InGa₃O₆ (R3) by GW (G₀W₀@PBE) → calculated VBM–CBM gap 3.58 eV [measured: In0.5Ga1.5O3 (alloy, monoclinic beta-Ga2O3 type (dominant), C2/m): band gap = 4.55 eV (film)]